Calculations on CdZnSe2 (P3m1) with DFT-LDA yield an energy relative to the P-4m2 phase of 14.12 meV per atom. Calculations on Ba3MgP2O (P4/mmm) with SevenNet-l3i5 (machine-learned potential) yield an elastic stiffness c44 of 9.93 GPa, a Hill-averaged Poisson ratio of 0.314, a longitudinal sound velocity v_l (polycrystalline) of 3.792 km s⁻¹, an isotropic aggregate V_S of 1.975 km s⁻¹ and a Debye temperature (elastic) of 205.8 K. With DFT (PBEsol), we obtain for Al₅BN₆ (R3, No. 146) (-1.2% [0001] uniaxial strain) a strain energy per atom of 1.418 meV per atom and a σ_uniaxial (tensile > 0) of -3.771 GPa. Calculations on ScTaO4 (Pc) (-1% biaxial strain in the (010) plane) with r2SCAN meta-GGA yield a strain energy per atom of 2.102 meV per atom and an avg. in-plane stress (+ = tension) of -2.550 GPa. Calculations on W2Re2Se7Te (Pm) with r2SCAN+rVV10 yield an electronic DOS in a window of about ±0.4 eV centered on the Fermi energy of 0.154 states/eV per atom. Calculations on YGa₃Al₄N₈ (Cm, No. 8) with DFT (PBEsol) yield a m_e* of 0.25 m0. Calculations on ZrN (P6₃/mmc, No. 194) with DFT (PBE) yield an electronic DOS in a window of about ±0.2 eV centered on the Fermi energy of 0.370 states/eV per atom. Calculations on TiSnS₂Se₂ (Cm, No. 8) (-2.4% [100] uniaxial strain) with PET-OMat-S (machine-learned potential) yield a V/N of 24 Å^3/atom. Calculations on Dy₃Ni₁₃B₂ (P6/mmm, No. 191) with DFT (PBE) yield a V/N of 13 Å^3/atom. With r2SCAN meta-GGA, we obtain for ScAlBN₃ (P-3m1, No. 164) a computed energy band gap of 1.4 eV. Calculations on NaFeSn2O6 (C2/c) with optB88-vdW (remark: not the ground state; doubtful: it includes the strain energy of another functional's geometry) yield a ΔH_f of -1.6 eV per atom. Calculations on CuBF4 (Cmcm) (on the lattice of NaBF4) with DFT (PBE) yield a m_e* of 0.67 m0. Calculations on Cs₃Bi₇Se₁₂ (Cm, No. 8) with DFT (PBEsol) yield a minimum distance from Se to its nearest neighbors of 2.787 Å and a longest Se–neighbour distance in the first coordination sphere of 3.182 Å. With DFT (PBE), we obtain for FeSbSe₄ (P-6m2, No. 187) an electronic DOS in a window of about ±0.2 eV centered on the Fermi energy of 0.575 states/eV per atom, a spin polarisation of the electronic states near the Fermi level of -23.40 % and a maximum spin magnetic moment on a single atom of 2.000 Bohr magnetons. Calculations on EuH₂ (Fm-3m, No. 225) with PBE+SOC (remark: doubtful) yield an electronic DOS in a window of about ±0.2 eV centered on the Fermi energy of 0.866 states/eV per atom. With DFT (PBE), we obtain for Sr₃Ni₂O₅ (Immm, No. 71) a ΔH_f of -2.0 eV per atom. With WC, we obtain for ZrTa₅C₆ (P2/m, No. 10) an electronic DOS in a window of about ±0.4 eV centered on the Fermi energy of 0.307 states/eV per atom. With HSE06+D3(BJ), we obtain for Na₃VO₄ (I-42m, No. 121) (in the Ag₃VO₄ lattice) a computed energy band gap of 5.6 eV. With MS2, we obtain for fcc Rh (pressure: 10 GPa) an electronic DOS in a window of about ±0.2 eV centered on the Fermi energy of 1.129 states/eV per atom and an average Fermi velocity of 6.673 10⁵ m/s. With r2SCAN+rVV10, we obtain for ordered Cd₀.₅Zn₀.₅S (Ima2, No. 46) ((100) biaxial strain, ε = -1.5%) a m_e* of 0.17 m0. With DFT (PBE), we obtain for a sheet of GaTe (+1.5% uniaxial strain in its plane, at right angles to a shortest lattice vector) an average nearest-neighbor distance of 2.590 Å, a thickness between the outermost atoms of 4.998 Å, a minimum distance from Ga to its nearest neighbors of 2.471 Å, a longest Ga–neighbour distance in the first coordination sphere of 2.720 Å and a lateral strain ε_lat (in-plane) of -0.306 %. Calculations on CrMnO₄ (Cmmm, No. 65) with PW91 yield a magnetization M of 0.2 μB per atom. In the lab, Mn0.5Cr0.5O2 (alloy, orthorhombically distorted rutile, CaCl2 type, Pnnm) shows a saturation moment per atom of 0.107 μB. With GFN1-xTB (tight binding), we obtain for Sn3Ge4Si3 (Cm) (+1.6% biaxial strain in the (100) plane, other dimensions held) a strain energy per atom of 6.343 meV per atom and an avg. in-plane stress (+ = tension) of 2.359 GPa. Calculations on β-Li₂SO₄ (P2₁/c, No. 14) (-2% [010] uniaxial strain) with SevenNet-l3i5 (machine-learned potential) yield a strain energy per atom of 0.804 meV per atom and a σ_uniaxial (tensile > 0) of -1.038 GPa. With DFT (PBEsol), we obtain for ordered In₁.₅Al₀.₅O₃ (R3, No. 146) ((0001) biaxial strain, ε = -1.2%) a computed minimum direct band gap of 1.930 eV. Calculations on GeF2 (P212121) (-1.5% biaxial strain in the (100) plane) with DFT-LDA yield a hole effective mass (harmonic mean over directions) of 2.754 m0, a strain energy per atom of 0.909 meV per atom and an avg. in-plane stress (+ = tension) of -0.662 GPa. With DFT (PBE), we obtain for hexagonal TiB₂ a ρ of 4.499 g/cm^3, an average nearest-neighbor distance of 1.960 Å, a unit cell dimension a of 3.031 Å, a cell length c of 3.224 Å and an average Ti-site bond length (12 nearest neighbors) of 2.379 Å. Experiment gives it a density of 4.5 g/cm³ (hexagonal, hP3) and a = 3.03 Å. Calculations on HfMoCN (P3m1, No. 156) with DFT (PBE) yield a unit cell dimension a of 3.025 Å, a cell length c of 5.565 Å, a ρ of 11.31 g/cm^3, an average nearest-neighbor distance of 2.202 Å, a minimum distance from N to its nearest neighbors of 2.205 Å and a longest N–neighbour distance in the first coordination sphere of 2.292 Å. With WC, we obtain for CoZn (P-6m2, No. 187) ((0001) biaxial strain, ε = +0.75%) an electronic DOS in a window of about ±0.2 eV centered on the Fermi energy of 1.140 states/eV per atom, an average Fermi velocity of 2.576 10⁵ m/s, a spin polarisation of the electronic states near the Fermi level of -60.77 % and a maximum spin magnetic moment on a single atom of 1.327 Bohr magnetons. With DFT (PBEsol), we obtain for BVO4 (I-4) a computed minimum direct band gap of 2.958 eV. Calculations on ordered SnS₁.₅Se₀.₅ (P3m1, No. 156) with DFT-LDA (remark: doubtful) yield an electronic DOS in a window of about ±0.2 eV centered on the Fermi energy of 0.216 states/eV per atom. With DFT (PBEsol), we obtain for cubic CaSnO₃ (pressure: 1.5 GPa) a computed energy band gap of 1.9 eV. Measurements on CaSnO3 (Pnma) at ambient pressure find a band gap of 4.4 eV (powder, diffuse reflectance).